First-principles data

When rhombohedral LiCd₅O₃F₅ (R3m) is calculated with DFT (PBEsol), the unit-cell parameter a is 6.696 Å, the length of lattice vector c is 16.11 Å, the crystallographic density Dx is 5.670 g cm⁻³ and the mean nearest-neighbour (NN) spacing is 2.146 Å.
We ran DFT (PBEsol) on tetragonal HfNbO₄ (P-4m2) (-1% uniaxial strain along [001]) and found that its unit-cell parameter a is 3.547 Å, its length of lattice vector c is 4.985 Å, its crystallographic density Dx is 8.881 g cm⁻³, its mean nearest-neighbour (NN) spacing is 2.053 Å, its shortest Hf–neighbor distance in the first coordination shell is 2.063 Å and its distance from Hf to its farthest first-shell neighbor is 2.063 Å.
When monoclinic NaMnF₄ (P2₁/c) is calculated with DFT (PBE), the unit-cell parameter a is 5.821 Å, the lattice parameter b is 4.999 Å, the length of lattice vector c is 5.902 Å, the crystallographic density Dx is 3.142 g cm⁻³, the mean nearest-neighbour (NN) spacing is 1.936 Å and the lattice angle β of the conventional cell is 108.7 degrees. In the lab, it shows a = 5.736, b = 4.892, c = 5.748 Å (single crystal, single-crystal X-ray diffraction, on the paper's own axes).
When trigonal TiGeSi₂O₈ (P3m1) is calculated with DFT (r2SCAN), the unit-cell parameter a is 5.418 Å, the length of lattice vector c is 9.208 Å, the crystallographic density Dx is 2.161 g cm⁻³, the mean nearest-neighbour (NN) spacing is 1.661 Å, the shortest Si–neighbor distance in the first coordination shell is 1.612 Å and the distance from Si to its farthest first-shell neighbor is 1.640 Å.
When LaMn2Si2 (I4/mmm) (+1.5% uniaxial strain along [110]) is calculated with DFT (PBE), the unit-cell parameter a is 4.040 Å, the length of lattice vector c is 10.55 Å, the crystallographic density Dx is 5.883 g cm⁻³, the mean nearest-neighbour (NN) spacing is 2.542 Å, the shortest Mn–neighbor distance in the first coordination shell is 2.391 Å and the distance from Mn to its farthest first-shell neighbor is 2.391 Å. Experiment gives unstrained LaMn2Si2 (I4/mmm) a = 4.114, c = 10.611 Å (diffraction).
We ran DFT (PBEsol) on trigonal MgCdNF (P3m1) (+3% biaxial strain in the (0001) plane) and found that its unit-cell parameter a is 3.615 Å, its length of lattice vector c is 5.531 Å, its crystallographic density Dx is 4.503 g cm⁻³, its mean nearest-neighbour (NN) spacing is 2.043 Å, its shortest F–neighbor distance in the first coordination shell is 2.013 Å and its distance from F to its farthest first-shell neighbor is 2.013 Å.
We ran PBE+D3(BJ) on TaPBr (P-3m1) and found that its unit-cell parameter a is 3.266 Å, its length of lattice vector c is 24.62 Å, its crystallographic density Dx is 8.520 g cm⁻³ and its mean nearest-neighbour (NN) spacing is 2.570 Å.
We ran DFT (PBEsol) on monoclinic Ag₅NiSn₂ (Pm) (+3.6% biaxial strain in the (100) plane) and found that its unit-cell parameter a is 5.622 Å, its lattice parameter b is 4.808 Å, its length of lattice vector c is 10.51 Å, its crystallographic density Dx is 9.773 g cm⁻³, its mean nearest-neighbour (NN) spacing is 2.763 Å and its shortest Ni–neighbor distance in the first coordination shell is 2.651 Å.